Calculated properties

Mg2ScSn in P4/mmm by HSE06 => density of states within about 0.2 eV of the Fermi level 0.292 states/eV per atom, mean Fermi velocity 8.075 10⁵ m/s
InS3Sc in P21/m, in the unit cell of ScInSe3 by r²SCAN => static dielectric constant 10.6
HgPdTa in P4/nmm, in the unit cell of HgHfPd by PBEsol => mean distance to the nearest neighbour 2.812 Å, mean distance from the Ta site to its 14 nearest neighbours 3.016 Å
F6PbZn in R-3 by HSE12s => calculated smallest direct gap 4.561 eV
NiAs-type IrSn by r2SCAN+SOC => volume 19.5 Å³/atom [observed: volume = 19.05 Å³/atom (diffraction)]
TlYTe2 in R3m, on the lattice of TlBiTe2 by r2SCAN+rVV10 => calculated band gap 0.88 eV
KLiSe in P4/nmm by GW (G₀W₀@PBE) => calculated band gap 4.27 eV
Ge2Pt2STe in P21, under an applied pressure of 20 GPa by AM05 => volume 16.9 Å³/atom
C2GaMo3 in P63/mmc by HSE06 => density of states within about 0.4 eV of the Fermi level 0.540 states/eV per atom
V5W4 in P-3m1 by mBEEF => density of states within about 0.2 eV of the Fermi level 0.927 states/eV per atom
CoIr3S4Sb4 in R3 by MS-PBEl => electron effective mass 0.50 m_e
Pb7Se5Te2 in R-3m by TASK => hole mass (harmonic mean over directions) 0.238 m_e
ScAu4 in I4/m by MACE-MPA-0 (machine-learned potential) => formation energy -0.52 eV/atom [observed: formation enthalpy = -286.5 kJ/mol (high-temperature direct synthesis calorimetry)]
ZrTi4C5 in I4/m by HSE06 (remark: doubtful: it includes the strain energy of another functional's geometry) => formation energy -0.96 eV/atom
magnesium sesquicarbide (Mg2C3) in C2/m, uniaxially strained by +3.6% along [001] by DD-RSH-CAM => calculated smallest direct gap 3.020 eV
NbNi2Ti3 in P4/mmm by PBEsol (remark: without LO-TO splitting) => highest zone-center phonon 300 cm-1
Al6As5Sb in C222, under an applied pressure of 2 GPa by r²SCAN => volume 23.3 Å³/atom
Cl3NaZn in R-3 by HSE06 => density 2.867 g/cm³, mean distance to the nearest neighbour 2.504 Å, lattice constant a 6.475 Å, lattice constant c 18.64 Å, mean distance from the Zn site to its 6 nearest neighbours 2.485 Å
Cs2I2KNaO in Immm by HSE06 => calculated band gap 2.77 eV
InLaS2 in P63/mmc by r²SCAN => formation energy -1.64 eV/atom
B2BaRh3 in P6/mmm by r²SCAN => volume 14.1 Å³/atom
AlV3 in Pm-3n by HSE06 => formation energy -0.20 eV/atom
indium oxide (In2O3) in C2/m by GW (G₀W₀@r2SCAN) => calculated band gap 2.36 eV [observed: In2O3 (Ia-3): band gap = 2.62 eV (single crystal, indirect forbidden, optical absorption)]
BiInF4 in C2/c by PBEsol => lowest optical phonon at the zone centre (negative if imaginary) -57.96 cm⁻¹, mean electronic relative permittivity 3.551, long-wavelength refractive index (mean over directions) 1.884